Computed values

Task: estimate the EAM (force field) result for Fe₂CoNi (R3m, rhombohedral).
Answer: bulk modulus 139 GPa

Q: What does rev-vdW-DF2 give for PtPdS₄ (P2/m, monoclinic)?
A: The formation energy is -0.41 eV per atom.

Q: What does EAM (force field) give for TiNi₂Ag (Fm3̄m, cubic) (remark: doubtful: the cell is unstable against strain in DFT)?
A: The shear modulus (Hill average) is 32.96 GPa, the Young's modulus (Hill average) is 90.77 GPa, the elastic constant C11 is 132.2 GPa, the elastic constant C12 is 118.5 GPa, the elastic constant C44 is 79.93 GPa and the Poisson's ratio (Hill average) is 0.377.

Q: What does HSE give for LaCuOSe (P4/nmm, tetragonal)?
A: The calculated band gap is 2.70 eV.
Measurements on it find a band gap of 2.82 eV.

Task: estimate the optB88-vdW result for Na₂SnPbI₆ (P4/m, tetragonal).
Answer: volume 46.3 Å³ per atom

Task: estimate the LDA result for PtCoSi₂ (P2₁/m, monoclinic) (remark: doubtful: it includes the strain energy of another functional's geometry).
Answer: formation energy -0.73 eV per atom

Q: What does HSE03 give for ordered PbZr₀.₅Ti₀.₅O₃ (Pmm2, orthorhombic) (under biaxial strain of +0.5% in the (001) plane)?
A: The calculated smallest direct gap is 3.387 eV.

Q: What does GGA-PBEsol give for cubic CsGeI₃ (Pm3̄m, cubic)?
A: The volume is 39.8 Å³ per atom.
Experimentally, CsGeI3 (R3m) has a volume of 42.79 Å³/atom (293 K, diffraction).

Q: What does GLLB-SC give for HfTi3O8 (Cmmm) (-3% biaxial strain in the (100) plane)?
A: The calculated smallest direct gap is 4.211 eV.

Q: What does MACE-MPA-0 (machine-learned potential) give for CuSbS₂O₈ (Pm, monoclinic)?
A: The volume is 14.0 Å³ per atom.

Task: estimate the MACE-MPA-0 (machine-learned potential) result for PbZnSeTe (P3m1, trigonal).
Answer: formation energy -0.40 eV per atom

Task: estimate the r²SCAN result for CuAgCr₂Ti₂S₈ (Imm2, orthorhombic) (uniaxial [100] strain of +3%, laterally clamped).
Answer: net magnetic moment 0.43 μB per atom

Task: estimate the GGA-PBE result for OsCoSi4 (Cmce).
Answer: net magnetic moment 0.00 μB per atom

Q: What does r²SCAN give for GaBN₂ (R3m, rhombohedral) (at 10 GPa)?
A: The lowest optical phonon at the zone centre (negative if imaginary) is 270.7 cm⁻¹.

Q: What does GGA-PBE give for NiAl₅ (P4/mmm, tetragonal)?
A: The lattice constant a is 2.819 Å, the lattice constant c is 11.34 Å, the density is 3.568 g/cm³ and the mean distance to the nearest neighbour is 2.665 Å.

Task: estimate the GGA-PBEsol result for Li₂PdO₂ (Immm, orthorhombic).
Answer: lowest optical phonon at the zone centre (negative if imaginary) 216.8 cm⁻¹

Q: What does r²SCAN+SOC give for a 2D form of TiMoTe₄?
A: The work function is 4.89 eV.

Q: What does LDA give for PbHg4S5 (Imm2) (+1% biaxial strain in the (100) plane)?
A: The mean electron effective mass is 0.39 electron masses.

Task: estimate the MACE-MPA-0 (machine-learned potential) result for AuNiBi₂ (P3̄m1, trigonal) (remark: without LO-TO splitting).
Answer: highest zone-center phonon frequency 161 cm⁻¹

Task: estimate the GGA-PBE result for C40 CrSi2 (P6222).
Answer: volume 11.9 Å³ per atom
Experiment gives it a volume of 12.02 Å³/atom (diffraction).

Task: estimate the GGA-PBEsol result for TaVS₅ (I4mm, tetragonal).
Answer: volume 30.9 Å³ per atom

Task: estimate the mBJ result for ordered Mg₀.₅Zn₀.₅O (Cm, monoclinic) (at 6 GPa).
Answer: calculated smallest direct gap 3.873 eV
When Mg0.5Zn0.5O (alloy, P63mc) is measured, the band gap is 4.5 eV (film).

Q: What does GGA-PBE give for AlGaCO (R3m, rhombohedral) (at 20 GPa)?
A: The lowest optical phonon at the zone centre (negative if imaginary) is 144.0 cm⁻¹.

Task: estimate the GGA-PBEsol result for ZrVSi₂ (P2₁/m, monoclinic).
Answer: density of states within about 0.2 eV of the Fermi level 0.627 states/eV per atom